{"compound": "YScO2Te", "space_group": "Cmmm", "method": "DFT-HSE06", "calculated least direct gap [eV]": 1.63, "density [g/cm³]": 5.50, "energy above competing phases [meV/atom]": 49}
{"compound": "MgSiCl", "space_group": "P-3m1", "method": "r2SCAN+rVV10", "calculated least direct gap [eV]": 0.92}
{"compound": "HfGeO4", "space_group": "I41/amd", "method": "DFT-HSE06", "calculated least direct gap [eV]": 6.19}
{"compound": "Rb2ThH6", "space_group": "P-62m", "method": "DFT-r2SCAN", "calculated least direct gap [eV]": 3.91}
{"compound": "copper aluminum sulfide (CuAlS2)", "space_group": "Pmc21", "method": "HSE06+D3", "calculated least direct gap [eV]": 3.12, "density [g/cm³]": 3.58, "energy above competing phases [meV/atom]": 13, "experiment": "CuAlS2 (I-42d): density = 3.45 g/cm³; CuAlS2 (chalcopyrite, I-42d): band gap = 3.5 eV"}
{"compound": "α-GeSe", "space_group": "Pnma", "method": "DFT-HSE06", "calculated least direct gap [eV]": 1.40, "experiment": "smallest direct gap = 1.15 eV (single crystal, room-temperature absorption)"}
{"compound": "barium hexaselenodiphosphate(IV) (Ba2P2Se6)", "space_group": "P21/c", "method": "DFT-HSE06", "calculated least direct gap [eV]": 3.23}
{"compound": "ThClF3", "space_group": "Pnma", "method": "DFT-HSE06", "calculated least direct gap [eV]": 6.17}
{"compound": "Sr2SnF6", "space_group": "P4/nmm", "method": "r2SCAN+rVV10", "calculated least direct gap [eV]": 3.97}
{"compound": "SnCl2F2", "space_group": "I4/mmm", "method": "DFT-HSE06", "calculated least direct gap [eV]": 3.75}
{"compound": "MgPdF6", "space_group": "R-3", "method": "DFT-r2SCAN", "calculated least direct gap [eV]": 2.46}
{"compound": "anatase titania", "method": "DFT-r2SCAN", "calculated least direct gap [eV]": 2.87, "experiment": "smallest direct gap = 3.5 eV (anatase)"}
{"compound": "Sr3Sc2Ge3O12 garnet", "method": "DFT-HSE06", "calculated least direct gap [eV]": 5.24}
{"compound": "BaAlSiH", "space_group": "P3m1", "method": "DFT-r2SCAN", "calculated least direct gap [eV]": 1.39}
{"compound": "magnesium ditantalate (MgTa2O6)", "space_group": "P42/mnm", "method": "DFT-HSE06", "calculated least direct gap [eV]": 4.48, "experiment": "band gap = 4.28 eV (absorption edge in optical transmission)"}
{"compound": "dizinc titanate (Zn2TiO4)", "space_group": "Imma", "method": "DFT-HSE06", "calculated least direct gap [eV]": 3.40, "experiment": "Zn2TiO4 (cubic inverse spinel, Fd-3m): optical gap = 3.44 eV (direct Tauc plot, phase assigned within multiphase powder, diffuse reflectance Tauc plot)"}